According to DFT (r2SCAN), Sc13Ga2 in No. 2 has a formation enthalpy of -0.11 eV/atom. According to DFT (r2SCAN), CaAgSn2 in No. 63 has a formation enthalpy of -0.36 eV/atom. According to DFT (r2SCAN), Na2LiRhCl6 in No. 146 has a formation enthalpy of -1.59 eV/atom. At the DFT (r2SCAN) level, Ti4V2Mo5 in No. 2 shows a formation enthalpy of -0.06 eV/atom. According to DFT (r2SCAN), ZrZnGa in No. 187 has a formation enthalpy of -0.55 eV/atom. According to r²SCAN+rVV10, LiBaNdS3 in Pnma has a formation enthalpy of -2.23 eV/atom. At the DFT (r2SCAN) level, CaAg in No. 62 shows a formation enthalpy of -0.31 eV/atom. When CaAg (alpha-TlI type, Cmcm) is measured, the formation enthalpy is -56 kJ/mol, or -0.2902 eV/atom (solution calorimetry). At the DFT (r2SCAN) level, LiZn2InS4 in I-42m shows a formation enthalpy of -1.05 eV/atom. At the r²SCAN+U+rVV10 level, RbFe2Cl6 in No. 5 shows a formation enthalpy of -1.31 eV/atom. According to DFT (r2SCAN), Mg3CuAu4 in P4/mmm has a formation enthalpy of -0.47 eV/atom. At the r²SCAN+U level, CoPd3O6 in Cmmm shows a formation enthalpy of -0.80 eV/atom. At the r²SCAN+rVV10 level, Na2LiTaSe4 in No. 111 shows a formation enthalpy of -1.09 eV/atom. According to DFT (r2SCAN), Ra2ZnIrO6 in Fm-3m has a formation enthalpy of -1.91 eV/atom. At the r²SCAN+rVV10 level, BaLaTe2 in P63/mmc shows a formation enthalpy of -1.93 eV/atom. According to DFT (r2SCAN), LiTe2F9 in No. 2 has a formation enthalpy of -2.39 eV/atom. According to r²SCAN+U, Cd2FeGeO4 in P1 has a formation enthalpy of -1.32 eV/atom. According to DFT (r2SCAN), BaPtGe2 in No. 63 has a formation enthalpy of -0.75 eV/atom. At the DFT (r2SCAN) level, Sr2PdCu2 in No. 12 shows a formation enthalpy of -0.24 eV/atom. At the r²SCAN+rVV10 level, K2PaCl6 in No. 12 shows a formation enthalpy of -2.33 eV/atom. At the DFT (r2SCAN) level, La3Au9In2 in No. 71 shows a formation enthalpy of -0.69 eV/atom. According to DFT (r2SCAN), SrLaPt8B2 in No. 191 has a formation enthalpy of -0.78 eV/atom. According to DFT (r2SCAN), KTlSiF6 in P312 has a formation enthalpy of -3.08 eV/atom. According to r²SCAN+rVV10, SrAg2AuBr8 in No. 10 has a formation enthalpy of -0.74 eV/atom. At the r²SCAN+U level, La2CoGeO6 in No. 14 shows a formation enthalpy of -2.83 eV/atom. According to r²SCAN+rVV10, SrSnOTe in Pbcm has a formation enthalpy of -1.67 eV/atom. According to r²SCAN+rVV10, AgAsS3 in No. 62 has a formation enthalpy of -0.01 eV/atom. According to DFT (r2SCAN), La2Te4SO14 in No. 2 has a formation enthalpy of -1.91 eV/atom. According to r²SCAN+rVV10, Zn(C2NF3)2(AsF6)2 in P21/c has a formation enthalpy of -1.77 eV/atom. According to DFT (r2SCAN), YHfZn17 in No. 160 has a formation enthalpy of -0.20 eV/atom. At the DFT (r2SCAN) level, CrRu6Ga5 in Cmmm shows a formation enthalpy of -0.30 eV/atom. According to DFT (r2SCAN), Ce2AmN3 in No. 71 has a formation enthalpy of -1.56 eV/atom. At the r²SCAN+rVV10 level, ZnGa2Br8 in No. 12 shows a formation enthalpy of -0.93 eV/atom.